Simulation summary

We ran r²SCAN on antiperovskite CdNi$_{3}$N and found that its lattice constant a is 3.817 Å. Experiment gives CdNi3N (Pm-3m) a = 3.852 Å (powder).
We ran GGA-PBEsol on a rutile TiO$_{2}$/HfO$_{2}$ (100) superlattice (cation planes per layer: 5/1, stress: 0, space group: P2, axes: ideal rutile) (remark: not checked against measurements; the rutile cell can't hold a distortion that may lower it) and found that its lattice constant a is 4.632 Å, its lattice constant b is 4.627 Å, its lattice constant c is 3.003 Å, its volume per formula unit is 32.18 Å³ and its largest deviation of a cell angle from 90° is 0.1 degrees.
When layered hexagonal phase of Al$_{0.67}$Sc$_{0.33}$N with a boron cation fraction of 8.33%, constrained to stay flat (lattice-matched in plane to wurtzite (0001), biaxially strained by -3%, one SQS supercell (Al$_{28}$Sc$_{16}$B$_{4}$N$_{48}$)) is calculated with GGA-PBEsol (remark: not checked against measurements), the lattice constant a is 3.154 Å and the lattice constant c is 4.785 Å.
We ran GGA-PBEsol on Al$_{0.67}$Sc$_{0.33}$N in the zinc blende structure with titanium occupying 2.08% of the cation sites and carbon 2.08% of the anion sites (σ = 0, single SQS configuration, Al$_{31}$Sc$_{16}$TiCN$_{47}$) (remark: not checked against measurements) and found that its lattice constant a is 4.540 Å.
We ran r2SCAN+rVV10 on SrHfO$_{3}$ (perovskite, 8 f.u.) with 1 Mg-for-Hf and 2 Nb-for-Hf substitutions (most favorable arrangement found, cell and ions relaxed, space group P-1, referred to pseudo-cubic axes a ≤ b ≤ c) (remark: not checked against measurements) and found that its lattice constant a is 4.040 Å, its lattice constant b is 4.041 Å, its lattice constant c is 4.048 Å, its volume per formula unit is 66.10 Å³, its mean bond angle at the anions that join octahedra is 159.9 degrees and its largest deviation of a cell angle from 90° is 0.1 degrees.
We ran r²SCAN on SnRhLu in P-62m, #189 and found that its lattice constant a is 7.540 Å and its lattice constant c is 3.661 Å. In the lab, it shows a = 7.529, c = 3.646 Å (Fe2P type, X-ray diffraction).
When (Zn, Hf)-codoped w-AlN with Zn on 8.33% and Hf on 8.33% of cation sites ((0001) epitaxial film, -2% biaxial strain, alloy modeled by one Al$_{40}$Zn$_{4}$Hf$_{4}$N$_{48}$ SQS) is calculated with GGA-PBEsol (remark: not checked against measurements), the lattice constant a is 3.106 Å and the lattice constant c is 5.086 Å.
We ran r2SCAN+rVV10 on (Mg, W)-codoped w-AlN with Mg on 37.5% and W on 12.5% of cation sites (σ = 0, single SQS configuration, Al$_{24}$Mg$_{18}$W$_{6}$N$_{48}$) (remark: not checked against measurements) and found that its lattice constant a is 3.270 Å and its lattice constant c is 4.993 Å.
We ran LDA on rutile TiO$_{2}$ with 2 Ti replaced by Ga and 1 oxygen vacancy in a supercell of 8 formula units (lowest-energy arrangement considered, 0% biaxial epitaxial strain, (110) film, space group Cm, No. 8, ideal rutile axes ordered a ≤ b) (remark: not checked against measurements; for one orientation of the dopants) and found that its lattice constant a is 4.550 Å, its lattice constant b is 4.550 Å, its lattice constant c is 2.946 Å, its volume per formula unit is 30.48 Å³ and its largest deviation of a cell angle from 90° is 1.8 degrees.
We ran LDA on cubic rocksalt (B1) AlN with 4.17% ytterbium substitution on the cation sublattice (σ = 0, single SQS configuration, Al$_{46}$Yb$_{2}$N$_{48}$) (remark: not checked against measurements) and found that its lattice constant a is 4.053 Å.
We ran LDA on rutile TiO$_{2}$ with 1 Zn_Ti and 2 H_i per 8-f.u. cell (most stable of the configurations tested, unstressed, monoclinic Cm, axes as in ideal rutile with a ≤ b) (remark: not checked against measurements) and found that its lattice constant a is 4.476 Å, its lattice constant b is 4.694 Å, its lattice constant c is 2.934 Å, its volume per formula unit is 30.82 Å³ and its largest deviation of a cell angle from 90° is 1.3 degrees.
When o-ZrO$_{2}$ (Pca2₁, polar) with 3.12% of O sites vacant and uncompensated ((111)-oriented film, +2% biaxial strain, Zr$_{32}$O$_{62}$ supercell) is calculated with GGA-PBEsol (remark: not checked against measurements), the lattice constant a is 5.298 Å, the lattice constant b is 5.091 Å and the lattice constant c is 5.085 Å.